First-principles data

## SiTe2 (silicon ditelluride) [I-42d]
DD-RSH-CAM with spin-orbit coupling results
computed bandgap energy: 1.5 eV

## monoclinic strontium monoaluminate
DD-r2SCANH with spin-orbit coupling results
computed bandgap energy: 8.0 eV
lab value: band gap 6.5 eV

## RbNaCuP [Pmmn]
r²SCAN results
computed bandgap energy: 1.0 eV

## Ba3Lu4O9 [R3]
HSE06 results
computed bandgap energy: 5.0 eV
lab value: band gap 5.64 eV (powder, diffuse reflectance)